DFT results

## HgInSbSe (space group R3m, rhombohedral)
DFT-HSE06 results
calculated band gap: 0.00 eV

## cubic double perovskite Sr₂AlNbO₆, ε_[111] = +1.2%, uniaxial
GLLB-SC results
calculated band gap: 5.52 eV

## Fe₃AlInSi₃ (space group P1̄, triclinic), +2% (001) biaxial strain
DFT-HSE06 results
calculated band gap: 0.98 eV

## Ba₂ZnPBi (space group Cmc2₁, orthorhombic), keeping the Ba₂ZnAsBi lattice
WC results
calculated band gap: 0.00 eV

## D022 NbAl₃, shear strain of +2.25% between the [100] and [001] directions
HISS results
calculated band gap: 0.00 eV
measured: unstrained NbAl3 (tI8 (Al3Ti type), I4/mmm): band gap 0 eV (a metal, no gap)

## C₄H₉NO₄Se (space group Pc, monoclinic)
B3PW91 results
calculated band gap: 5.54 eV

## C₃₄H₂₆ (space group P1̄, triclinic), at a pressure of 1 GPa
r²SCAN+D3(BJ) results
calculated band gap: 1.70 eV

## PbCd₂HgSe₄ (space group Aem2, orthorhombic)
DFT-PBEsol results
calculated band gap: 0.78 eV

## CaMg₅As₄ (space group P3̄m1, trigonal), +1% (0001) biaxial strain
HSEsol results
calculated band gap: 1.50 eV

## MgHg₃Se₄ (space group Pmm2, orthorhombic)
DFT (LDA) results
calculated band gap: 0.00 eV

## filled skutterudite LaRu₄Sb₁₂
DFT-r2SCAN results
calculated band gap: 0.00 eV
measured: band gap 0 eV (a metal, no gap)

## Rh₂CoPb (space group I4/mmm, tetragonal), shear strain of +4.5% between the [001] and [100] directions
DFT-r2SCAN results
calculated band gap: 0.00 eV

## ZrTiSnS₆ (space group R3, rhombohedral), +2% (0001) biaxial strain
HSE06+D3 results
calculated band gap: 1.10 eV

## Sc2Ni8ZnAu (space group P-4m2)
DFT-r2SCAN results
calculated band gap: 0.00 eV

## Cd2ScPd3 (space group P4/mmm)
LDA (VWN) results
calculated band gap: 0.00 eV

## InAlP₂ (space group P4̄m2, tetragonal), at a pressure of 2 GPa
DFT (LDA) results
calculated band gap: 1.45 eV
measured: Al0.5In0.5P (alloy, F-43m): smallest direct gap 2.69 eV (film, 5 K)

## NaHgPS₄ (space group I4̄, tetragonal)
AM05 results
calculated band gap: 2.23 eV

## ZnSbAs (space group P3m1, trigonal), -1.5% (0001) biaxial strain
DFT-HSE06 results
calculated band gap: 0.00 eV

## Hf₃ZrS₈ (space group R3̄m, rhombohedral), keeping the Hf₃VS₈ lattice
r²SCAN+D3(BJ) results
calculated band gap: 0.96 eV

## Zr₄RuRh (space group P4/mmm, tetragonal)
DFT-HSE06 results
calculated band gap: 0.00 eV

## Hf₄ZnGaN₂ (space group P6̄m2, hexagonal)
DFT-HSE06 results
calculated band gap: 0.00 eV

## WAs (space group Pnma, orthorhombic), +3% (001) biaxial strain
DFT-HSE06 results
calculated band gap: 0.00 eV

## C₂₄H₁₂ (space group P2₁/c, monoclinic), at a pressure of 2 GPa
r²SCAN+D3(BJ) results
calculated band gap: 2.32 eV
measured: C24H12 (P21/c): optical gap 2.8 eV (film, 100 nm, electron energy-loss spectroscopy)

## Ga₄TeSeS₂ (space group P1, triclinic)
rev-vdW-DF2 results
calculated band gap: 0.80 eV

## TiNiZn₄Cd₂ (space group P4/mmm, tetragonal)
WC results
calculated band gap: 0.00 eV

## Zr₂N₂Te (space group P3̄m1, trigonal), ε_[112̄0] = +0.75%, uniaxial
DFT-PBEsol results
calculated band gap: 0.00 eV

## Ga2Te5 (space group I4/m)
AM05 results
calculated band gap: 0.79 eV
measured: Ga2Te5 (I4/m): smallest direct gap 1.36 eV (film, optical absorption corrected for scattering)

## KLuO₂ (space group P6₃/mmc, hexagonal)
DFT-r2SCAN results
calculated band gap: 4.28 eV

## C2H12B2N2 (space group P21/c)
DFT-HSE06 results
calculated band gap: 7.61 eV

## SrZn5 (space group F-43m), on the lattice of SrAg5
HISS results
calculated band gap: 0.00 eV

## Pb2Hg2ZnSe5 (space group I-4m2), on the lattice of Cd2Hg2ZnSe5
SCAN results
calculated band gap: 0.72 eV

## C₆H₁₄N₂ (space group P2₁/c, monoclinic), +2.25% biaxial strain parallel to (001), zero out-of-plane strain
r²SCAN+D3(BJ) results
calculated band gap: 4.86 eV